{"compound": "C5N4", "space_group": "R3c", "method": "HSE06+D3", "lattice constant a [Å]": 8.983, "length of lattice vector c [Å]": 11.58, "ρ [g/cm3]": 1.429, "mean nearest-neighbour distance [Å]": 1.184, "shortest center-to-vertex distance in the C coordination polyhedron [Å]": 1.147, "first-shell C bond distance (max.) [Å]": 1.478, "experiment": "a = 9.062, c = 11.625 Å"}
{"compound": "TiPtAg", "space_group": "I4mm", "method": "HSE06", "density of states within about 0.2 eV of the Fermi energy [states/eV per atom]": 0.306, "mean carrier speed at the Fermi energy [10⁵ m/s]": 5.408, "shear modulus (VRH average) [GPa]": 63.08, "VRH Young's modulus [GPa]": 167.3, "elastic stiffness constant C11 [GPa]": 221.8, "elastic stiffness constant C12 [GPa]": 177.9}